First-principles data

SevenNet-l3i5 (machine-learned potential) predicts that SnSrTi₂O₆ (Amm2, No. 38) has an E_f of -2.7 eV atom⁻¹.
GGA-PBE predicts that WVS₄ (P-6m2, No. 187) has an average DOS within approximately ±0.2 eV of the Fermi level of 0.253 states/eV per atom, a spin polarisation in the vicinity of the Fermi level of -44.64 % and a maximum local spin moment of 1.000 μB.
GGA-PBEsol gives AuCu3-type YSn₃ an E_f of -0.5 eV atom⁻¹. In experiments on YSn3 (Pm-3m), the formation enthalpy is -209.2 kJ/mol (calorimetry).
GGA-PBEsol predicts that In₂GeSiO₇ (Cm, No. 8) (shear strain of +4.5% between the [001] and [010] directions) (remark: doubtful) has an orientationally averaged effective hole mass (harmonic average) of 2.459 m_0.
PBE+D3(BJ) gives ordered AlAs₀.₄Sb₀.₆ (I-4m2, No. 119) a theoretical band gap Eg of 0.9 eV.
r²SCAN predicts that Ba3ZrTi2O9 (Pmm2) (at 1.5 GPa) has an electron effective mass of 0.81 m_0.
vdW-DF-C09 predicts that Sr₂TiSnO₆ (P4/mmm, No. 123) (pressurized to 2 GPa) has a V/N of 13 Å^3/atom.
GGA-PBE predicts that Zr₂Ge₂PBr (P4mm, No. 99) has a crystal density of 6.350 g/cm^3, a mean NN distance of 2.743 Å, an a-axis length of 3.721 Å, a c-axis length of 8.286 Å and an average of the 5 shortest interatomic distances from the Br site of 2.834 Å.
GGA-PBE predicts that Ba2FeTaO6 (P4/mmm) (remark: not the ground state) has an E_f of -2.6 eV atom⁻¹.
BLYP gives CuBiNF (P3m1, No. 156) (fixed CuInNF cell) (remark: doubtful: the gap is so narrow that the bands may be crossed or inverted) a theoretical band gap Eg of 0.0 eV.
GGA-PBEsol predicts that Co2OTe (P3m1) (+2.4% uniaxial strain along [11-20]) has an average DOS within approximately ±0.2 eV of the Fermi level of 0.731 states/eV per atom, an average Fermi velocity of 1.834 10⁵ m/s, a spin polarisation in the vicinity of the Fermi level of -29.58 %, a maximum local spin moment of 2.065 μB, an E_strain of 1.742 meV atom⁻¹ and a σ (uniaxial, tension positive) of 1.627 GPa.
rev-vdW-DF2 predicts that FeNbS4 (P2/m) (at 3 GPa) has an average DOS within approximately ±0.2 eV of the Fermi level of 0.608 states/eV per atom, a spin polarisation in the vicinity of the Fermi level of -27.02 % and a maximum local spin moment of 0.737 μB.
DFT-LDA gives Al₂NP (P-6m2, No. 187) an orientationally averaged effective hole mass (harmonic average) of 1.167 m_0.
GFN1-xTB (tight binding) predicts that GeSi₅C₅Sn (P3m1, No. 156) (+0.5% (0001) biaxial strain) has a V/N of 13 Å^3/atom.
GFN1-xTB (tight binding) gives MoSSe (P63mc) (remark: doubtful: it relaxed to a cell whose proportions differ from the given one's by over 8%) a V/N of 19 Å^3/atom.
GGA-PBE gives CaCd₂As₂ (P-3m1, No. 164) a theoretical band gap Eg of 0.2 eV.